Simulation summary

HSEsol run on Cu2ZnS2 (space group P-3m1) finished: calculated lowest direct bandgap = 1.69 eV, theoretical density = 5.78 g/cm3, formation energy ΔEcp relative to the most competing phases = 147 meV per atom
HSE run on H6 K1 Mg2 Rb1 (space group #123) finished: calculated lowest direct bandgap = 4.81 eV, theoretical density = 2.24 g/cm3, formation energy ΔEcp relative to the most competing phases = 6 meV per atom
r2SCAN+D4 run on LuOBr (lutetium oxybromide) (space group #129) finished: calculated lowest direct bandgap = 4.84 eV
HSE run on RbLu2ScO5 (space group C2/m) finished: calculated lowest direct bandgap = 4.92 eV
HSE run on Ga1 In1 S4 Zn1 (space group #156) finished: calculated lowest direct bandgap = 0.15 eV
r2SCAN+D4 run on O17 P8 (space group #1) finished: calculated lowest direct bandgap = 5.30 eV
HSE run on Br1 H6 P1 Si1 (space group #8) finished: calculated lowest direct bandgap = 5.89 eV
r2SCANh run on Ag1 B1 Cd1 S3 (space group #20) finished: calculated lowest direct bandgap = 2.87 eV, theoretical density = 4.79 g/cm3
r2SCANh run on In1 K1 Te2 (space group #140) finished: calculated lowest direct bandgap = 2.12 eV, theoretical density = 4.84 g/cm3
r2SCAN+rVV10 run on NiI2 (space group Fd-3m) finished: calculated lowest direct bandgap = 1.32 eV [lab value: NiI2 (P-3m1): band gap = 1.65 eV (film, 1 layer, 5 K, scanning tunnelling spectroscopy)]
HSE run on ordered Rb0.5K1.5O (space group #129) finished: calculated lowest direct bandgap = 3.03 eV
HSE run on Cd1 Cu1 I4 Na1 (space group #82) finished: calculated lowest direct bandgap = 2.94 eV